crystal, space group, system, theory, remark, result, experiment
orthorhombic germanium(II) sulfide, -, "N_S, substitution level 1/16", rev-vdW-DF2, -, a 10.48 Å; b lattice parameter 3.598 Å; c-axis length 4.395 Å; average nearest-neighbor distance at the 3-coordinate dopant site 1.944 Å; relative change in volume per atom -1.219 %, -
C2NbTa, P3m1, "H_i^{×}, 36-atom supercell, referenced to the pure elements", GGA-PBEsol, doubtful: it includes the strain energy of another functional's geometry, ΔE_f 0.74 eV, -
AlGaO4Zn, Imma, -, MACE-MPA-0 (machine-learned potential), -, mean atomic volume 10.3 Å³ per atom, -
O6PbSr2Ti, P4mm, -, GGA-PBE, doubtful, c-axis length 4.432 Å, -
niobium monohydride, I4/mmm, "(001) surface, film 7.9 angstroms in thickness", GGA-PBE, -, computed E_g 0.00 eV, -
Mo3SeS5, Cm, -, vdW-DF-cx, doubtful: it includes the strain energy of another functional's geometry, enthalpy of formation -0.99 eV atom⁻¹, -
zinc blende indium monophosphide, -, "(110) surface, film 8.3 angstroms in thickness", GGA-PBE, -, valence band maximum below the vacuum level 5.09 eV, "ionisation energy = 5.69 eV ((110) face, photoelectric threshold)"
zinc-blende GaN, F-43m, "(110) surface, 6.4 Å film", PBE0@PBE, -, computed minimum vertical band gap 3.599 eV, bulk GaN (F-43m): band gap = 3.28 eV
AlGa3NAs3, Cm, -, GFN1-xTB (tight binding), -, mean atomic volume 20.1 Å³ per atom, -
rhombohedral germanium(II) selenide, -, "two-dimensional (2D) nanosheet, 2-layer", HSE06@PBE, -, computed minimum vertical band gap 2.070 eV, "GeSe (Pnma): smallest direct gap = 1.52 eV (nanostructure, 4 layers, diffuse reflectance)"
Ni6GeSi, P4/mmm, "Al substituting for Ni (next to 8 Ni and 4 Si), 8.33% Al", GGA-PBEsol, -, D(E) averaged from about 0.4 eV below to about 0.4 eV above E_F 0.577 states/eV per atom, -
GaIn3SSe3, Pm, "two-dimensional (2D) nanosheet, 2-layer", r2SCAN+D3(BJ), doubtful, orientationally averaged effective hole mass (harmonic average) 3.308 mₑ, -
O2PbZn, P2_1/m, -, GGA-PBEsol, -, mean atomic volume 16.5 Å³ per atom, -
CoFe5Ni2Pt2, Pmm2, -, EAM (force field), -, Hill-averaged shear modulus G_H 45.41 GPa; VRH-averaged elastic modulus E 124.4 GPa, -
CaMgAsBr, Pmm2, "neutral Mg vacancy, 32-atom cell, from the pure elements", GGA-PBE, -, ΔE_f 2.57 eV, -
CsCl-type nickel monoaluminide, -, "(110) surface, film 10.0 angstroms in thickness", SevenNet-l3i5 (machine-learned potential), -, γ_surf 1.50 J/m^2, -